At the MACE-MPA-0 (machine-learned potential) level, Al$_6$C$_3$N$_2$ (R-3m, rhombohedral) (uniaxially strained by +0.5% along [1-100]) shows a volume of 11.6 Å³ per atom. Experimentally, unstrained Al6C3N2 (R-3m) has a volume of 11.08 Å³/atom (diffraction).

At the DFT-PBEsol level, Li$_2$PbSnS$_2$Se$_2$ (C2, monoclinic) shows a volume of 23.3 Å³ per atom.

At the r2SCAN+D3(BJ) level, InB$_7$P$_6$As$_2$ (P3m1, trigonal) (-0.8% (0001) biaxial strain) shows a volume of 13.3 Å³ per atom.

At the MEAM (force field) level, delta-Pd2Al3 (P-3m1) (+1% uniaxial strain along [1-100]) shows a volume of 14.9 Å³ per atom.

According to PET-OMat-S (machine-learned potential), PdFe$_2$B (Cmcm, orthorhombic) has a volume of 10.9 Å³ per atom.

According to DFT-PBEsol, Zr$_2$GaB (R-3m, rhombohedral) (-1% (11-20) biaxial strain) has a volume of 17.0 Å³ per atom.

According to DFT-PBEsol, TaMnNiRh (I-4m2, tetragonal) has a volume of 13.2 Å³ per atom.

At the DFT-PBEsol level, α-niobium dioxide (+1% (001) biaxial strain) shows a volume of 11.7 Å³ per atom. Experiment gives unstrained NbO2 (I41/a) a volume of 11.72 Å³/atom (diffraction).